Simulation summary

| compound | symmetry | system | method | cell volume per atom [A^3/atom] | experiment |
|---|---|---|---|---|---|
| rhombohedral BiFeO$_{3}$ | - | (0001) in-plane biaxial strain of -1% | PBEsol0 | 12 | unstrained BiFeO3 (R3c): volume = 12.40 Å³/atom (10 K, diffraction) |
| Au$_{2}$Cu$_{3}$ | I4/mmm | at p = 3 GPa | r²SCAN | 14 | - |
| Ta4ZnPd5 | Cmmm | - | HSE12 | 16 | - |
| AgCuN$_{2}$ | C2/m | - | SOGGA | 11 | - |
| NbWSiC$_{3}$ | P3m1 | (10$\bar{1}$0) in-plane biaxial strain of -1.6% | r²SCAN | 12 | - |
| In$_{2}$AsN | P4/mmm | at p = 4 GPa | PET-OMat-S (machine-learned potential) | 18 | - |
| PbGa₂MgN₄ | I-42m | - | WC | 13 | - |
| La$_{3}$YO | Pm$\bar{3}$m | - | mBEEF | 28 | - |